Simulation summary

## O5Pb2W (C2/m)
r2SCAN+rVV10 results
volume: 17.0 Å³ per atom

## Nb3Ni2Si (Fd-3m)
r2SCAN results
volume: 14.4 Å³ per atom

## orthorhombic CaTiO3 (Pnma)
HSE06+D3 results
volume: 10.8 Å³ per atom
lab value: volume 11.17 Å³/atom (diffraction)

## NSnTi2 (P6_3/mmc)
r2SCAN results
volume: 14.5 Å³ per atom

## AuLaSb2 (P4/nmm)
r2SCAN+rVV10 results
volume: 26.1 Å³ per atom
lab value: volume 25.66 Å³/atom (diffraction)

## ordered Bi2Te1.5S1.5 (R3m)
r2SCAN+rVV10 results
volume: 30.4 Å³ per atom

## ThNbGe (I4/mmm)
r2SCAN results
volume: 22.7 Å³ per atom

## Ni7P4 (P-6m2)
r2SCAN results
volume: 11.3 Å³ per atom

## Sn5Sr3 (Cmcm)
BEEF-vdW results
volume: 32.9 Å³ per atom
lab value: volume 30.90 Å³/atom (diffraction)

## Ca5HgRh2 (I4/mcm)
r2SCAN results
volume: 27.0 Å³ per atom

## C4HfNb2Th (P2/m)
r2SCAN results
volume: 13.3 Å³ per atom

## ZrRh36Sn23 (R3)
r2SCAN results
volume: 17.8 Å³ per atom